## tantalum niobium carbide TaNb2C3 [C2/m, No. 12], C2/m chemical order, 44% hetero-pairs
SevenNet-0 (machine-learned potential) results
V/N: 11.4 Å3/atom

## T2-Mo5B2Si, pressure: 10 GPa
PET-MAD-S 1.6 (machine-learned potential) results
V/N: 12.1 Å3/atom
observed: Mo5B2Si (I4/mcm) at ambient pressure: volume = 12.47 Å³/atom (diffraction)

## zirconium titanium oxide ZrTi3O8 [P-4m2, No. 115], biaxially strained by -2.4% in the (110) plane
PET-OMAD-S (machine-learned potential) results
V/N: 11.8 Å3/atom

## sodium tantalum niobium oxide Na2TaNbO6 [Fm-3m, No. 225], uniaxial strain ∥ [110]: +1%
MACE-MPA-0 (machine-learned potential) results
V/N: 12.8 Å3/atom

## Sc2Ge2Se5 [P-3m1, No. 164]
LDA results
V/N: 22.0 Å3/atom

## strontium copper lead selenide SrCu2PbSe4 [Ama2, No. 40]
PBEsol results
V/N: 24.7 Å3/atom

## strontium calcium sulfide SrCaS2 [R-3m, No. 166]
SCAN results
V/N: 25.2 Å3/atom

## Mn-Fe-Pd compound MnFePd6 [P4/mmm, No. 123], biaxially strained by -0.75% in the (001) plane
PBEsol results
V/N: 14.0 Å3/atom

## CdZnTeSe [R3m]
Stillinger-Weber (force field) results
V/N: 28.1 Å3/atom

## GaAlSb2 [P-4m2]
PBE results
V/N: 30.1 Å3/atom

## Co9S8 [Fm-3m], +0.75% biaxial strain in the (110) plane
PBEsol results
V/N: 13.3 Å3/atom
observed: unstrained Co9S8 (Fm-3m): volume = 14.39 Å³/atom (diffraction)

## zirconium niobium ruthenium silicide ZrNbRu2Si2 [Pm, No. 6], pressure: 4 GPa
PET-OMAD-S (machine-learned potential) results
V/N: 14.7 Å3/atom

## CSi7 [Amm2, No. 38], pressure: 1.5 GPa
LDA results
V/N: 16.6 Å3/atom

## wurtzite BeO
PBEsol+D3(BJ) results
V/N: 6.8 Å3/atom
observed: volume = 6.90 Å³/atom (diffraction)

## tin oxide SnO [Cmce, No. 64], initial structure: Cmce, variant 1
rev-vdW-DF2 results
V/N: 18.0 Å3/atom
observed: SnO (P4/nmm): volume = 17.48 Å³/atom (diffraction)

## ZnGeS2 [P4mm, No. 99]
rev-vdW-DF2 results
V/N: 20.9 Å3/atom